compound  space group  case  method  remark  result  observed
HgCd4SeTe4  R3m, rhombohedral  +1.5% equibiaxial strain in (0001)  MN15  -  theoretical bandgap 1.49 eV  -
FrCsKLaI6  F-43m, cubic  -  r²SCAN+D3(BJ)  doubtful: the cell and its end members may not have kept one structure  excess enthalpy over a mechanical mixture of Fm-3m Fr2KLaI6 and Fm-3m Cs2KLaI6 -0.015 meV atom⁻¹  -
CdZn3S4  R3m, rhombohedral  under 1.5 GPa  Stillinger-Weber (force field)  -  mean atomic volume 20.6 Å³/atom  -
digallium pentatelluride  I4/m, tetragonal  [001] axis strained uniaxially by -2.4%  r²SCAN  without LO-TO splitting  highest optical phonon frequency at Γ 237 cm⁻¹  -
MgPt5As  P4/mmm, tetragonal  -  r²SCAN  -  lattice parameter a 3.947 Å; c-axis lattice parameter 7.130 Å; density 16.07 g/cm³; mean NN distance 2.601 Å  -
calcium hexafluoroplumbate(IV)  Fm-3m, cubic  under 6 GPa  SCAN+rVV10  -  mean atomic volume 18.3 Å³/atom  -
SrBa2PbTeSe3  Pm, monoclinic  -  HSE06  -  theoretical min. direct gap 2.885 eV  -
InGa3AlN5  R3m, rhombohedral  +0.8% equibiaxial strain in (0001)  PBEsol  -  E_strain 1.812 meV atom⁻¹; mean in-plane normal stress in the tension-positive convention 2.992 GPa  -
beta-trigermanium tetranitride  P63/m, hexagonal  (10-10) plane strained biaxially by -3%, remaining dimensions unchanged  PET-OMat-S (machine-learned potential)  -  E_strain 31.42 meV atom⁻¹; mean in-plane normal stress in the tension-positive convention -14.00 GPa  -
Cd3Hg2S5  R3m, rhombohedral  [0001] axis strained uniaxially by -3%  HSE06  -  min. optical phonon freq. at Γ (imag. as negative) 22.96 cm⁻¹  -
CsRbIn2O2  Cm, monoclinic  -  LDA  -  electron effective mass 0.42 m0  -
MgCd4SeTe4  Imm2, orthorhombic  -  PBEsol  without LO-TO splitting  highest optical phonon frequency at Γ 264 cm⁻¹  -
Sn3C  R-3m  -  LDA (VWN)  -  D(E) averaged from about 0.2 eV below to about 0.2 eV above EF 0.395 states/eV per atom  -
NbIr2  I4/mmm  -  HSE06  doubtful: it relaxed to a cell whose proportions differ from the given one's by over 8%  min. optical phonon freq. at Γ (imag. as negative) 54.63 cm⁻¹  -
WCdAl2  I4/mmm  -  HSE06  -  mean atomic volume 16.2 Å³/atom  -
CaAl2TiO6  R3  -  MS-PBEl  -  heat of formation -2.98 eV per atom  -
aluminium nitride  Fm-3m, cubic  -1.5% equibiaxial strain in (111)  PBEsol on HSE06 bands with spin–orbit coupling  -  isotropic average of the electron mobility at room temperature 579.1 cm² V⁻¹ s⁻¹; average in-plane electron mobility at room temperature (strain plane) 453.2 cm² V⁻¹ s⁻¹; μe at room temperature (⊥ strained plane) 831.1 cm² V⁻¹ s⁻¹; Tr(μh)/3 at room temperature 111.3 cm² V⁻¹ s⁻¹; average μh in the strain plane at room temperature 146.2 cm² V⁻¹ s⁻¹; mobility of holes along the normal to the strained plane at room temperature 41.59 cm² V⁻¹ s⁻¹  unstrained AlN (P63mc): electron mobility = 426 cm²/(V s); unstrained AlN (wurtzite, P63mc): hole mobility = 14 cm²/(V s) (highest value)
Li7TaO6  R3, rhombohedral  -1.5% equibiaxial strain in (11-20)  HSE06  -  theoretical min. direct gap 6.366 eV  -
W8Hg  I4/mmm, tetragonal  [001] axis strained uniaxially by +1.2%  r²SCAN  -  min. optical phonon freq. at Γ (imag. as negative) 61.20 cm⁻¹  -
CaRhN  P4/mmm, tetragonal  -  PET-MAD-S 1.6 (machine-learned potential)  -  mean atomic volume 16.1 Å³/atom  -
CdZn3O4  R3m  -2.4% biaxial strain in the (11-20) plane  SevenNet-l3i5 (machine-learned potential)  -  min. optical phonon freq. at Γ (imag. as negative) 41.25 cm⁻¹  -
K4Cu4SeS3  Imm2, orthorhombic  -  PBEsol  -  mean atomic volume 21.6 Å³/atom  -
Au4Ag2ZnCd  I4/mmm, tetragonal  [110] axis strained uniaxially by +2%  r²SCAN  -  min. optical phonon freq. at Γ (imag. as negative) 50.03 cm⁻¹  -
CsZnAs  P-6m2, hexagonal  -  PBEsol  without LO-TO splitting  highest optical phonon frequency at Γ 235 cm⁻¹  -
RbAlSe2  I4/mcm, tetragonal  -  PET-OMAD-S (machine-learned potential)  -  heat of formation -1.09 eV per atom  -
TaAuAl  P63/mmc, hexagonal  -  RPA@PBEsol  doubtful: it includes the strain energy of another functional's geometry  heat of formation -0.22 eV per atom  -
Ti2V2Au  I4/mmm, tetragonal  -  r²SCAN  -  heat of formation -0.22 eV per atom  -
C  Fd-3m  -  r²SCAN  -  mean atomic volume 5.7 Å³/atom  volume = 5.67 Å³/atom (323 K, diffraction)
Ni5AgSn2  Amm2, orthorhombic  -  r²SCAN  -  density 9.827 g/cm³; mean NN distance 2.577 Å; lattice parameter a 4.315 Å; unit-cell parameter b 5.476 Å; c-axis lattice parameter 9.135 Å; mean Ag-site bond distance (CN = 12) 2.689 Å  -
CaIrCuSi2  I-4m2  -  r²SCAN  -  D(E) averaged from about 0.2 eV below to about 0.2 eV above EF 0.396 states/eV per atom; intraband plasma frequency ωp (isotropic average) 5.166 eV; bare in-plane plasma frequency ωp,ab 5.326 eV; free-carrier plasma energy in the c direction 4.832 eV; direction-averaged ρλ 12.58 10⁻¹⁶ Ω m²; basal-plane ρλ 11.89 10⁻¹⁶ Ω m²  -
alpha-elemental boron  R-3m, rhombohedral  -  PBEsol  -  B0 218 GPa  B (phase not stated): bulk modulus = 178 GPa (isothermal)
BaSrCdAs2  Cmc21  -3% biaxial strain in the (001) plane, other dimensions held  PBEsol  without LO-TO splitting  highest optical phonon frequency at Γ 201 cm⁻¹  -